DFT results

Formula & Space group & Case & Functional & Remark & Result & experiment \\
\hline
tetragonal Sn$_{3}$RhLa & I4mm & - & r2SCAN & - & volume per atom 25.1 Å^3/atom & - \\
tetragonal CuZr$_{8}$(100) surface & I4/mmm & 4.7 Å thick & PBEsol & - & E$_{vac}$ − E$_{F}$ 3.48 eV & - \\
cubic AlNiCoTi & F$\bar{4}$3m & Au substituting for Co, 1 out of 8 & r2SCAN & - & ΔE$_{sub}$ 0.42 eV & - \\
monoclinic Cu$_{4}$Ru$_{2}$La$_{3}$ & C2/m & - & TASK & - & N(E) within ~0.2 eV of E$_{F}$ 0.536 states/eV per atom & - \\
tetragonal ordered CoGa$_{0.8}$Al$_{0.2}$ & P4/mmm & - & PET-OMat-S (machine-learned potential) & - & B$_{0}$ 172 GPa & - \\
MnP-type ZrTe & - & - & r2SCAN & - & volume per atom 24.8 Å^3/atom & volume 24.20 Å³/atom (293 K, diffraction) \\
cubic IrCaP(001) surface & P2$_{1}$3 & 9.2 Å thick & r2SCAN & - & specific surface energy 1.46 J/m² & - \\
rhombohedral CaSrNF(11$\bar{2}$0) surface & R3m & 10.8 Å thick & r2SCAN & - & calculated E$_{g}$ (direct) 1.200 eV & - \\
WPt3Cu2 & P4/mmm & (101) surface, 8.0 Å film & LDA & - & N(E) within ~0.2 eV of E$_{F}$ 0.680 states/eV per atom & - \\
monoclinic Al$_{8}$N$_{4}$As$_{3}$P & Cm & - & AM05 & - & N(E) within ~0.4 eV of E$_{F}$ 0.091 states/eV per atom & - \\
trigonal Sn$_{2}$ZrO$_{6}$ & P$\bar{3}$1m & neutral Sn monovacancy, 27-atom simulation cell, with respect to the elemental phases & r2SCAN & - & E$_{f}$ 11.77 eV & - \\
monoclinic Ti$_{4}$C$_{2}$O & C2/m & - & optB88-vdW & doubtful: it includes the strain energy of another functional's geometry & formation energy per atom -1.46 eV atom⁻¹ & - \\